Simulation summary

| Compound | Symmetry | System | Functional | Result | observed |
|---|---|---|---|---|---|
| Sn4Cd3PbSe2Te6 | Pm, #6 | - | PET-OMAD-S (machine-learned potential) | K0 48 GPa | - |
| RuGaCl6 | R-3 | +1.5% biaxial strain in the (0001) plane | PBEsol+DMFT | maximum PM-phase persistent d-shell moment 0.905 μB; largest instantaneous d-shell magnetic moment 1.467 μB | - |
| Ta7Ni | Im-3m, #229 | - | PBEsol | cell length a 6.446 Å; D_calc 16.43 g cm⁻³; mean distance to the closest neighbouring atom 2.791 Å | - |
| La3RuPb | Pm-3m | on the lattice of La3RuSn | vdW-DF-cx | mean density of states in a window of roughly ±0.2 eV centred on EF 0.602 states/eV per atom | - |
| BiNiO3 | R3c, #161 | uniaxially strained by -1% along [0001] | PBEsol+DMFT | maximum PM-phase persistent d-shell moment 0.631 μB; largest instantaneous d-shell magnetic moment 1.382 μB; mass enhancement m*/m 2.675 | - |
| C16H10HgN4O2 | P-1, #2 | at p = 3 GPa | r2SCAN+D3(BJ) | cell length a 4.476 Å; length of lattice vector b 6.841 Å; c-axis lattice parameter 10.62 Å; D_calc 2.744 g cm⁻³; mean distance to the closest neighbouring atom 1.194 Å; shortest C–X distance (X in the first shell) 1.080 Å | C16H10HgN4O2 (P-1): a = 4.555, b = 7.537, c = 10.635 Å (single crystal, 85 K, single-crystal X-ray diffraction, on the paper's own axes) |
| Ag3Rh3Ir6Al4 | Cm, #8 | - | r2SCAN | shortest Al–X distance (X in the first shell) 2.490 Å; maximum first-shell Al–neighbour separation r_max 3.151 Å | - |
| VSn4S10 | P-3m1 | - | rMS-RPBEl | mean density of states in a window of roughly ±0.4 eV centred on EF 0.189 states/eV per atom; spin polarisation near the Fermi level 86.82 %; largest atomic spin magnetic moment 1.474 μB | - |
| Na2BeSnP2 | P3m1, #156 | - | PBEsol | lowest optical phonon frequency at Γ (imaginary shown as negative) 51.09 cm^-1; one-third of the trace of the high-frequency dielectric tensor 9.519; isotropically averaged refractive index n(λ → ∞) 3.085 | - |
| NiAgCu5 | R3m, #160 | - | r2SCAN | formation energy 0.11 eV atom⁻¹ | - |
| Zr3PtNiCuAl3 | P-6, #174 | - | PBEsol+DMFT | maximum PM-phase persistent d-shell moment 0.000 μB; largest instantaneous d-shell magnetic moment 0.999 μB; mass enhancement m*/m 1.016 | - |
| La2NiSn | Pnma | - | PBEsol | mean density of states in a window of roughly ±0.4 eV centred on EF 0.826 states/eV per atom | - |
| CaZrO3 | Cmcm | - | r2SCAN | directionally averaged hole effective mass (harmonic mean) 1.045 mₑ | - |
| Ag12CuAu | Cmmm | -0.5% uniaxial strain along [100] | r2SCAN | mean atomic volume 16.9 Å^3/atom | - |
| ordered Cd0.25Zn0.75Pt | I4/mmm, #139 | - | r2SCAN | mean atomic volume 15.0 Å^3/atom | - |
| TiS | P-6m2, #187 | at p = 4 GPa | r2SCAN | calculated band-gap energy 0.00 eV | - |